With r2SCAN, we obtain for VTa8 (I4/mmm) an elastic stiffness c33 of 275.8 GPa, an elastic stiffness c44 of 69.64 GPa, an isotropic Poisson ratio (VRH) of 0.357, a longitudinal sound velocity v$_{l}$ (polycrystalline) of 4.261 km/s, a transverse acoustic velocity v$_{T}$ in polycrystalline form of 2.011 km/s and a Debye temperature (elastic) of 259.2 K.
With r2SCAN, we obtain for eta-Sn$_{4}$Au (Ccce) (+1% uniaxial strain along [010]) (remark: doubtful) an E$_{strained}$ − E$_{unstrained}$ of 0.452 meV per atom.
With MS-PBEl, we obtain for ZnGeTe (P3m1) a DOS near E$_{F}$ (about ±0.2 eV) of 0.356 states/eV per atom and a ⟨v$_{F}$⟩ of 8.207 10⁵ m/s.
With TASK, we obtain for Cu2Sb-type AlMnGe (P4/nmm) a total magnetic moment per atom of 0.99 μB/atom. In experiments on AlMnGe (P4/nmm), the net moment is 0.567 μB/atom (extrapolated to 0 K, by magnetisation measurements, on a single crystal).
Calculations on tetragonal Pd$_{6}$MnV (P4/mmm) with OFR2 yield a ΔH$_{f}$ of -0.28 eV per atom.
With PBEsol, we obtain for orthorhombic Al$_{5}$GaSbAs$_{5}$ (Pmm2) a harmonic mean of the directional hole effective masses of 0.220 m₀.
Calculations on Hg4LaZn (Pmma) with HSE06 (remark: doubtful: it includes the strain energy of another functional's geometry) yield a ΔH$_{f}$ of -0.31 eV per atom.
With PBEsol, we obtain for CrPd9Ag2 (P4/mmm) (spins alternating (001) planes) (remark: doubtful: the cell isn't fully relaxed) a total magnetic moment per atom of 0.00 μB/atom.
Calculations on tetragonal Ga$_{2}$CaS$_{4}$ (I4/m) with HSE06 yield a calculated bandgap of 4.09 eV. In experiments on Ga2CaS4 (orthorhombic, Fddd), the band gap is 4.2 eV.
With r2SCAN, we obtain for monoclinic SnIn$_{7}$Pt$_{4}$Rh$_{2}$ (Pm) (+0.8% uniaxial strain along [100]) a length of lattice vector a of 7.277 angstrom, a lattice constant b of 4.161 angstrom, a unit-cell edge length c of 9.939 angstrom, a density ρ of 10.85 g/cm³, a ⟨d$_{NN}$⟩ of 2.696 angstrom and a shortest Rh nearest-neighbour distance of 2.721 angstrom.
With r2SCAN+D3(BJ), we obtain for CTe2 (P42/mnm) a harmonic mean of the directional hole effective masses of 0.519 m₀.
With PET-OMat-S (machine-learned potential), we obtain for cubic SnZnCa$_{2}$ (Fm-3m) a longitudinal sound velocity v$_{l}$ (polycrystalline) of 4.056 km/s, a transverse acoustic velocity v$_{T}$ in polycrystalline form of 2.455 km/s and a Debye temperature (elastic) of 269.1 K.
With r2SCAN, we obtain for cubic Co$_{3}$Ir (Pm-3m) (on the lattice of IrPd3) a ⟨v$_{F}$⟩ of 3.664 10⁵ m/s, a spin polarization near the Fermi level of -71.32 % and a largest local spin magnetic moment μ$_{spin}$ of 2.210 μB.
Calculations on hexagonal VRbBr$_{3}$ (P6$_{3}$/mmc) with r2SCAN yield a volume per atom of 31.0 Å3/atom. When it is measured, the volume is 29.85 Å³/atom (diffraction).
Calculations on tetragonal MnCo$_{2}$Fe$_{9}$ (P4/mmm) with r2SCAN yield an elastic stiffness c13 of 143.9 GPa, an elastic stiffness c33 of 244.2 GPa, an elastic stiffness c44 of 121.0 GPa, a largest local spin magnetic moment μ$_{spin}$ of 3.445 μB, an isotropic Poisson ratio (VRH) of 0.289 and a longitudinal sound velocity v$_{l}$ (polycrystalline) of 6.078 km/s.
With HSE06, we obtain for RbTlZn2Bi2 (P-3m1) a DOS near E$_{F}$ (about ±0.2 eV) of 0.037 states/eV per atom.
With rev-vdW-DF2, we obtain for cubic SeF$_{6}$ (Im-3m) (at 6 GPa) (remark: doubtful) a harmonic mean of the directional hole effective masses of 4.558 m₀.
With PET-MAD-S 1.6 (machine-learned potential), we obtain for tetragonal Bi$_{2}$Ca$_{4}$O (I4/mmm) (+1.5% uniaxial strain along [100]) an E$_{strained}$ − E$_{unstrained}$ of 1.469 meV per atom and a uniaxial stress (tension positive) of 1.206 GPa.
With GW (G₀W₀@r2SCAN), we obtain for tetragonal Cr$_{2}$HgO$_{4}$ (I4$_{1}$/amd) (-2% biaxial strain in the (100) plane) a calculated bandgap of 1.69 eV.
With PET-OMAD-S (machine-learned potential), we obtain for SrMg6Al2 (P4/mmm) a volume per atom of 23.9 Å3/atom.
Calculations on tetragonal KCsSe (P4/nmm) with AM05 yield an onset energy of strong light absorption (abs. coeff. 10/μm) of 3.119 eV, a R at 589 nm of 15.29 %, a refractive index n (λ = 589 nm) of 2.284, an extinction coefficient at 589 nm of 0.007, a refractive index n (λ = 193 nm) of 1.020 and an extinction coefficient at 193 nm of 0.864.
Calculations on monoclinic SnPd$_{2}$Ag$_{3}$ (C2) (at 5 GPa) with PBEsol yield a DOS near E$_{F}$ (about ±0.2 eV) of 0.335 states/eV per atom.
Calculations on Pb3Mg3SSe5 (P3m1) with PBEsol yield a calculated E$_{g}$^dir of 0.759 eV.
Calculations on C6H10N4O (P-1) (at 1 GPa) with HSE06+D3 yield a volume per atom of 8.8 Å3/atom. In the lab, C6H10N4O (P-1) at ambient pressure shows a volume of 10.34 Å³/atom (123 K, diffraction).